Simulation summary

With revPBE, we obtain for a neutral missing Zn atom (v_Zn) (site 2 of 4) in MgZn2O3 (space group P3m1) (cell size N_atoms = 36) (remark: doubtful: the moment doesn't fit the electron count, so bands are partly filled on this k-mesh) a calculated largest energy gap near the Fermi level of 1.262 eV and a calculated gap between the highest occupied and lowest unoccupied levels of 0.000 eV. Measurements on MgZn2O3 (alloy, P63mc) find a band gap of 3.99 eV (film, optical transmission).
With DFT (PBE), we obtain for costibite CoSbS (space group Pmn21) a density of states N(E) averaged over approximately EF ± 0.2 eV of 0.175 states/eV per atom.
Calculations on the (11-20) surface plane of Cu2InAlO4 (space group P-3m1) (d_slab = 4.7 Å) with MACE-MPA-0 (machine-learned potential) yield a surface formation energy of 0.89 J m-2.
With PBE+D3(BJ), we obtain for a two-dimensional structure of P2S3 (space group P-1) (2L) an energy of cleavage of 0.32 J m-2.
With DFT (PBEsol), we obtain for a neutral missing Zn atom (v_Zn) (site 2 of 5) in Zn5S3SeTe (space group Imm2) (relative to the pure elements, supercell of 30 atoms) an E_f of 1.98 eV.
With SCAN, we obtain for a sheet of ReAg2Cl6 (space group R-3) (2 layers) an electron affinity of 5.23 eV.
With PET-OMAD-S (machine-learned potential), we obtain for the (100) surface plane of ZrTiSi2 (space group Pmn2_1) (d_slab = 3.7 Å) a surface formation energy of 2.09 J m-2.
Calculations on Pb4Hf3ZrS12 (space group Pm) with WC (remark: doubtful: it includes the strain energy of another functional's geometry) yield a ΔHf of -1.18 eV per atom.
With r2SCAN meta-GGA, we obtain for a neutral Ca-on-Hf antisite in CaMgHf2P4 (space group P4/mmm) (64-atom cell) a density of states N(E) averaged over approximately EF ± 0.4 eV of 0.252 states/eV per atom.
Calculations on Al3N2P (space group P3m1) with DFT-LDA yield a density of states N(E) averaged over approximately EF ± 0.4 eV of 0.116 states/eV per atom.
With r2SCAN meta-GGA, we obtain for a two-dimensional structure of MoWSeTe3 (remark: doubtful: it includes the strain energy of another functional's geometry) an E_mix (reference: W2SeTe3 and Mo2SeTe3 sheets of the same type) of 2.370 meV atom⁻¹.
Calculations on the (100) surface of Mg2SnSiN4 (space group I-4) (11.8 Å film) with DFT (PBEsol) yield an electron affinity of 5.08 eV.
Calculations on the (010) surface of Ta2As3P (space group Cm) (10.0 Å film) with DFT (PBEsol) yield a calculated bandgap energy of 0.00 eV.
Calculations on substitutional Hg on the Na site (Hg_Na) (site 1 of 2) in Na2H6SeSO10 (space group P1) (1/4 substitution) with r2SCAN meta-GGA yield a lattice parameter along the a axis of 5.637 Å, a unit cell dimension b of 5.689 Å, a unit cell dimension c of 8.182 Å, a doped-site bond distance d_avg, averaged over the 6 nearest neighbours of 2.670 Å and a relative change in volume per atom of 4.718 %.
Calculations on BaSrRuSnO6 (space group I-4) with HSE06 hybrid DFT yield a net magnetic moment μ of 0.20 μB per atom.
Calculations on HfTi3 (space group Imm2) with r2SCAN meta-GGA yield a V/N of 18.6 Å³/atom.
Calculations on Bi substituting for Ti in Ti2HfCN2 (space group P-3m1) (1 in 8) with r2SCAN meta-GGA yield a substitution energy of 8.44 eV.
With HSE06 hybrid DFT, we obtain for Sn3Ge5 (space group P3m1) a calculated gap between the highest occupied and lowest unoccupied levels of 0.000 eV.
With r2SCAN meta-GGA, we obtain for a neutral O interstitial in MgZnO2 (space group R3m) (28-atom cell) a maximum host-atom displacement of 0.783 Å.
Calculations on the (11-20) surface plane of Cd2AsI (space group R3m) (d_slab = 4.5 Å) with DFT (PBE) yield an electron affinity of 3.16 eV.
With PW91, we obtain for GeSi2C2Sn (space group P3m1) a density of states N(E) averaged over approximately EF ± 0.4 eV of 0.102 states/eV per atom.
With DFT (PBE), we obtain for substitutional Sc on the Ti site (Sc_Ti) in HfTiGe2Si2 (space group F222) (doped with 25% scandium) a density of states N(E) averaged over approximately EF ± 0.4 eV of 0.362 states/eV per atom.
With HSE06@PBE, we obtain for vacancy-ordered double perovskite Cs2SnCl6 (space group Fm-3m) a calculated bandgap energy of 4.03 eV. As measured, it has an optical gap of 4.39 eV (powder, UV-vis absorption edge).
With DFT-LDA, we obtain for the (110) surface plane of PdAu (space group Pm-3m) (d_slab = 13.7 Å) (remark: doubtful: it includes the strain energy of another functional's geometry) a surface formation energy of 1.84 J m-2.